Computed values

Within DFT-r2SCAN, HfZrAg2Cu2Al2 (P-4m2) is found to have an average volume per atom of 16.4 Å^3/atom.
Cd4SSe2Te (P-4m2) was studied in DFT-HSE06, where its lattice parameter along the a axis equals 4.385 angstrom, its unit cell dimension c equals 12.29 angstrom, its density equals 5.392 g/cm³, its average distance from each atom to its closest neighbor equals 2.652 angstrom, its d_min(Se–first shell) equals 2.664 angstrom and its longest Se–neighbour distance in the first coordination sphere equals 2.669 angstrom.
Within PET-OMAD-S (machine-learned potential), CdO (cadmium(II) oxide) (R3m) (remark: without LO-TO splitting) is found to have a maximum zone-center phonon frequency (no LO-TO splitting) of 439 cm⁻¹. When CdO (rocksalt, Fm-3m) is measured, the highest zone-centre phonon is 262 cm⁻¹ (infrared measurements).
Within DFT-r2SCAN, Ta3W2Co (P4/mmm) is found to have a wavenumber of the lowest-lying optical phonon at the Brillouin zone centre (negative if imaginary) of 68.18 cm⁻¹.
Within PET-OMat-S (machine-learned potential), AlIn3AsSb3 (Cm) is found to have a G_H of 22.14 GPa, an aggregate Young's modulus Y (VRH) of 56.56 GPa, a frequency of the highest optical mode at Γ in the computed cell of 303.9 cm⁻¹, a mixing energy relative to In4AsSb3 and Al4AsSb3 in the I-42m structure of 4.571 meV per atom, a Hill-averaged Poisson ratio of 0.277 and a Vickers hardness H_V from an empirical formula of 3.343 GPa.
Within GFN1-xTB (tight binding), CuPt-ordered GaAlAs2 (ε_biax = +0.75% in the (0001) plane) is found to have a strain energy E_s of 0.957 meV per atom and a mean in-plane stress σ_∥ (positive = tensile) of 0.889 GPa.
In2SnSe (I-42d) was studied in DFT-r2SCAN, where its ΔE_f equals -0.31 eV atom⁻¹.
CsBC (P6_3/mmc) was studied in DFT-PBEsol, where its elastic stiffness constant C33 equals 205.0 GPa, its elastic stiffness constant C44 equals 45.42 GPa, its Hill-averaged Poisson ratio equals 0.201, its longitudinal acoustic velocity (polycrystalline average) equals 6.186 km s⁻¹, its transverse elastic wave velocity in the polycrystal equals 3.784 km s⁻¹ and its Debye temperature derived from elastic moduli equals 509.2 K.
NaN3 (C2/m) was studied in optPBE-vdW, where its ΔE (vs. R-3m phase) equals -1.04 meV per atom.
Within SCAN, SrAg2GeP (I4mm) is found to have a density of states N(E) averaged over approximately E_F ± 0.2 eV of 0.204 states/eV per atom.
TiPt2Se5Te (Cm) (pressurized to 6 GPa) was studied in r2SCAN+D3(BJ), where its lattice parameter along the a axis equals 6.117 angstrom, its lattice constant b equals 10.77 angstrom, its unit cell dimension c equals 5.954 angstrom, its density equals 8.578 g/cm³, its average distance from each atom to its closest neighbor equals 2.485 angstrom and its d_min(Te–first shell) equals 2.605 angstrom.
Pd4S (P-421c) (+2% uniaxial strain along [110], other dimensions held) was studied in DFT-PBEsol, where its calculated E_gap equals 0.00 eV.
Within DFT-PBEsol, Pb2HgSnSe4 (R-3m) is found to have a wavenumber of the lowest-lying optical phonon at the Brillouin zone centre (negative if imaginary) of 40.17 cm⁻¹.
Within DFT-PBEsol, NbRu2Al (Fm-3m) (ε = +1.5% along [111], all other strain components zero) is found to have a calculated E_gap of 0.00 eV.
Ca2Li3Ga (Cm) was studied in PET-OMat-S (machine-learned potential), where its incompressibility equals 22 GPa.
V3N (P6_322) was studied in DFT-HSE06, where its average volume per atom equals 11.2 Å^3/atom.
Within DFT-PBEsol, Ba2CaF6 (Immm) is found to have a ΔE_f of -3.89 eV atom⁻¹.
Within DFT-r2SCAN, Pb2SeTe (P4/nmm) is found to have an average volume per atom of 32.3 Å^3/atom.
RbKPdBr2Cl2 (P2/m) was studied in AM05, where its ΔE_f equals -1.43 eV atom⁻¹.
Within DFT-PBEsol, Ba2Nb2O7 (C2/m) (ε = +3% along [010], all other strain components zero) is found to have a strain energy E_s of 3.774 meV per atom and a tension-positive uniaxial stress of 2.011 GPa.
AlBP2 (R3m) (strained +1.2% in shear between [1-100] and [0001]) was studied in DFT-r2SCAN, where its average distance from each atom to its closest neighbor equals 2.082 angstrom, its d_min(B–first shell) equals 1.972 angstrom and its longest B–neighbour distance in the first coordination sphere equals 2.133 angstrom.
Within DFT-PBEsol, V5Pt (Cmmm) is found to have a longitudinal acoustic velocity (polycrystalline average) of 5.938 km s⁻¹, a transverse elastic wave velocity in the polycrystal of 2.941 km s⁻¹ and a Debye temperature derived from elastic moduli of 416.0 K.
RbSbTe2 (R-3m) was studied in PET-OMat-S (machine-learned potential), where its average volume per atom equals 38.4 Å^3/atom.
Within DFT-r2SCAN, Mn3HgS3Te (Pmm2) (in the Mg3HgS3Te lattice) is found to have a wavenumber of the lowest-lying optical phonon at the Brillouin zone centre (negative if imaginary) of 20.88 cm⁻¹.